Computed values

PBEsol predicts that Ta2W8Zr in C2/m has a θ_D^el of 329.1 K.
PBEsol predicts that K2NiF4-type O4SnSr2 in I4/mmm (external pressure of 3 GPa) has a theoretical E_g (direct) of 3.392 eV. When O4SnSr2 (Cmce) at ambient pressure is measured, the optical gap is 4.6 eV (roughly, at an unstated temperature, by optical absorption).
PET-OMat-S (machine-learned potential) predicts that Hf6N2TiZr in P4/mmm (P4/mmm-type order, 67% pairs of dissimilar atoms) has an energy relative to the Fm-3m ordering of -3.050 meV/atom.
OFR2 gives Fe5NiPdPt in Amm2 (remark: doubtful: it includes the strain energy of another functional's geometry) a formation energy of -0.04 eV/atom.
PET-OMat-S (machine-learned potential) gives Ag2AuGa6Ni3Pd3 in R3 a Hill shear modulus of 34.89 GPa, a polycrystalline Young's modulus (Hill) of 94.80 GPa, a C11 of 160.6 GPa, a C12 of 90.24 GPa, a C13 of 79.10 GPa and a C33 of 188.2 GPa.
r2SCAN gives BaNPt in P4_2/mmc a DOS within ~0.2 eV of E_F of 0.283 states/eV per atom, a Hill shear modulus of 43.79 GPa, a polycrystalline Young's modulus (Hill) of 114.8 GPa, a C11 of 250.2 GPa, a C12 of 57.17 GPa and a C13 of 53.73 GPa.
HSE06+D3 gives CO2 in P4_2/mnm (external pressure of 4 GPa) a theoretical E_g (direct) of 9.257 eV, a Hill shear modulus of 9.06 GPa, a polycrystalline Young's modulus (Hill) of 24.63 GPa, a C11 of 32.86 GPa, a C12 of 29.11 GPa and a C13 of 25.06 GPa. In experiments on CO2 (solid, Pa-3) at ambient pressure, the Young's modulus is 13.12 GPa (80 K).
PBEsol0 gives AlAs4Ga6Sb3 in Imm2 a theoretical energy gap of 1.37 eV.
PBEsol+U predicts that F5GaNi in Immm (cell parameters taken from ZnGaF5) (remark: doubtful) has a hole eff. mass (directional harmonic avg.) of 5.138 m0.
PBEsol gives NbSe2Sn2Te4 in P3m1 (remark: doubtful: it includes the strain energy of another functional's geometry) a formation energy of -0.18 eV/atom.
LDA predicts that BiCdInTe in R3m has a bulk modulus B_0 of 45 GPa.
r2SCAN predicts that Pd4In3 in R-3 (+2.25% uniaxial strain along [1-100]) has a volume of 17.2 A^3/atom.